1. KNaSbNbO6 (Pmmm, No. 47): DFT (PBE) E_form -2.04 eV/atom
2. ordered W0.5Mo0.5S2 (R3m, No. 160): PET-OMat-S (machine-learned potential) (remark: doubtful: it includes the strain energy of another functional's geometry) E_form -0.83 eV/atom
3. RuAsP (Pmn21): DFT (PBE) (remark: doubtful: it includes the strain energy of another functional's geometry) E_form -0.48 eV/atom
4. yttrium tantalum oxide YTaO4 (Cmmm, No. 65): DFT (PBEsol) E_form -3.23 eV/atom [experimental value: YTaO4 (M' monoclinic, P2/c): formation enthalpy = -2067 kJ/mol, or -3.571 eV/atom (powder, 298 K, oxide melt solution calorimetry with literature oxide enthalpies)]
5. AuBS2 (P3m1, No. 156): SevenNet-0 (machine-learned potential) E_form 0.08 eV/atom
6. ordered Sn0.25Si0.25Ge0.5 (P3m1, No. 156), P3m1 order with 33% unlike pairs: DFT (PBEsol) E_form 0.08 eV/atom
7. platinum rhenium sulfide PtReS4 (P2/m, No. 10): vdW-DF-cx E_form -0.43 eV/atom
8. Ga6P2As3Sb (P3m1, No. 156): DFT (PBEsol) E_form -0.05 eV/atom
9. KCaZrTaO6 (F-43m, No. 216): AM05 E_form -3.09 eV/atom
10. ordered Sn0.25Si0.75O2 (Immm, No. 71): DFT (PBE) (remark: doubtful: it includes the strain energy of another functional's geometry) E_form -2.16 eV/atom
11. vanadium molybdenum nitride VMoN2 (P3m1, No. 156): DFT (PBE) E_form -0.78 eV/atom
12. SnPtS4 (P3m1): MACE-MPA-0+D3(BJ) (machine-learned potential) E_form -0.49 eV/atom
13. TiZr2SiO8 (I-4): DFT (LDA) (remark: doubtful: it includes the strain energy of another functional's geometry) E_form -3.68 eV/atom
14. zinc magnesium tin oxide ZnMg2SnO5 (P3m1, No. 156): DFT (LDA) (remark: doubtful: it includes the strain energy of another functional's geometry) E_form -2.24 eV/atom
15. TiWO5 (Amm2): DFT (r2SCAN) E_form -2.64 eV/atom
16. gadolinium iron silicide GdFe4Si2 (P42/mnm, No. 136): PBE+U E_form -0.42 eV/atom